AgCl [P63/mmc, hexagonal], temperature: 300, carriers: holes, doping: 19; derived from HSE06 and from r²SCAN's bands with HSE06's correction to the gap (with spin-orbit coupling); theoretical Eg^SOC 2.32 eV [measured: AgCl (phase not stated): band gap = 3.2 eV (50 K)]
β-BeO, temperature: 300, bands: hse06, carriers: holes, doping: 19; derived from HSE06 and from r²SCAN's bands fitted to HSE06's (with spin-orbit coupling); theoretical Eg^SOC 9.13 eV [measured: BeO (wurtzite, P63mc): band gap = 10.6 eV]
defect chalcopyrite ZnIn2Te4, temperature: 300, bands: hse06, carriers: electrons, doping: 19; derived from HSE06 and from r²SCAN's bands fitted to HSE06's (with spin-orbit coupling); theoretical Eg^SOC 1.45 eV [measured: band gap = 1.4 eV (indirect, photoconductivity)]
CsBr2Cl [Pmc21, orthorhombic], gap: HSE06, wavelength: 589, thickness: 500; HSE06 (with r²SCAN's spin-orbit coupling added); theoretical Eg^SOC 3.25 eV; theoretical lowest direct gap minus fundamental gap (SOC included) 0.04 eV
K2TiWN4 [I-4, tetragonal], temperature: 300, bands: hse06, carriers: holes, doping: 19; derived from HSE06 and from r²SCAN's bands fitted to HSE06's (with spin-orbit coupling); theoretical Eg^SOC 2.95 eV
YHI2 [P63/mmc, hexagonal]; r²SCAN's bands with HSE06's correction to the gap (with spin-orbit coupling); theoretical Eg^SOC 3.50 eV
MgGa2Te4 [I-4, tetragonal], temperature: 300, carriers: electrons, doping: 19; r²SCAN's bands with HSE06's correction to the gap (with spin-orbit coupling); theoretical Eg^SOC 1.91 eV
YHSe [P-6m2, hexagonal]; derived from HSE06 and from r²SCAN's bands fitted to HSE06's (with spin-orbit coupling); theoretical Eg^SOC 2.27 eV